First-principles data

Crystal  Space group  Case  Theory  Remark  Result  expt.
Sr2Mn4Si3Ge  Amm2  at 2 GPa  PBEsol  -  density of states within about 0.2 eV of the Fermi energy 0.597 states/eV per atom; electron spin polarization in an energy window around EF -30.58 %; max. atomic spin moment ms 1.972 Bohr magnetons  -
BiNbO4  Cmc21  +0.75% biaxial strain in the (001) plane  HSE06  -  calculated min. direct gap 3.974 eV; energy relative to the unstrained structure 0.956 meV/atom; direction-averaged in-plane stress σip (positive for tension) 1.915 GPa  BiNbO4 (P-1): optical gap 3.36 eV (at an unstated temperature, by diffuse reflectance, on a polycrystal)
V2AgScO7  C2, monoclinic  -  PBEsol  -  electron band mass 1.86 mₑ  -
HfCaN2  Pmmn, orthorhombic  -  r²SCAN  -  cell volume per atom 15.7 Å³ per atom  -
VKN2  Fd-3m, cubic  -  PBEsol  -  Voigt–Reuss–Hill shear modulus 31.00 GPa; isotropic Young's modulus in the Voigt–Reuss–Hill (VRH) scheme 84.99 GPa; elastic stiffness c11 132.7 GPa; elastic stiffness c12 97.98 GPa; elastic stiffness c44 45.72 GPa  -
Co3NiSi8  Cmmm, orthorhombic  -  r²SCAN  -  crystallographic density Dx 5.070 g/cm^3; avg. NN distance rNN 2.294 Å; a-axis length 7.534 Å; cell parameter along the b axis 10.65 Å; lattice constant c 3.758 Å; mean bond length between the Ni site and its 8 nearest neighbours 2.327 Å  -
C8H18N2O4  C2/m, monoclinic  at a pressure of 4 GPa  r²SCAN+D3(BJ)  without LO-TO splitting  maximum zone-center phonon frequency (no LO-TO splitting) 3184 cm^-1  -
Ag2LiSbSe4  P-42m, tetragonal  -  PET-OMat-S (machine-learned potential)  -  formation energy -0.25 eV atom⁻¹  -
BaMn3O4  Cmmm  -  PET-OMat-S (machine-learned potential)  -  Voigt–Reuss–Hill shear modulus 28.65 GPa; isotropic Young's modulus in the Voigt–Reuss–Hill (VRH) scheme 74.95 GPa; ν_VRH 0.308; longitudinal sound velocity vl (polycrystalline) 4.841 km/s; isotropic aggregate VS 2.550 km/s; Debye temperature from elastic constants 328.6 K  -
Sn3GaAg2Ca2  Cm, monoclinic  at a pressure of 0.5 GPa  r²SCAN  -  density of states within about 0.2 eV of the Fermi energy 0.373 states/eV per atom  -
TlAg2CsSe2  P-3m1, trigonal  -  r²SCAN  -  lowest zone-center optical phonon frequency (negative if imaginary) 39.60 cm^-1  -
Pd6InGe  I4/mmm  on the lattice of Au6InGe  WC  -  density of states within about 0.2 eV of the Fermi energy 0.706 states/eV per atom  -